Simulation summary

We ran HSEsol on PtTi2SiGe [I4/m] and found that its mean atomic volume is 14.7 Å³/atom. We ran HSE06 on Al6MnSr [P4/mmm] (remark: doubtful) and found that its mean atomic volume is 20.5 Å³/atom. We ran r2SCAN+D3(BJ) on Pt3SeS5 [R3] and found that its mean atomic volume is 19.0 Å³/atom. When CrZrSi4C6 [Pmm2] (ε_[001] = -2%, uniaxial) is calculated with PET-OMat-S (machine-learned potential), the mean atomic volume is 11.4 Å³/atom. We ran PBEsol on AuV2 [C2/m] and found that its mean atomic volume is 14.3 Å³/atom. When CdSnPbSe3 [P21/m] is calculated with HSE06, the mean atomic volume is 30.7 Å³/atom. We ran AM05 on anti-CdI2-type Ta2C and found that its mean atomic volume is 13.6 Å³/atom. In the lab, it shows a volume of 13.77 Å³/atom (293 K, diffraction). We ran PBEsol on CuAgTa [P4/nmm] (ε_[100] = -1%, uniaxial) and found that its mean atomic volume is 15.3 Å³/atom.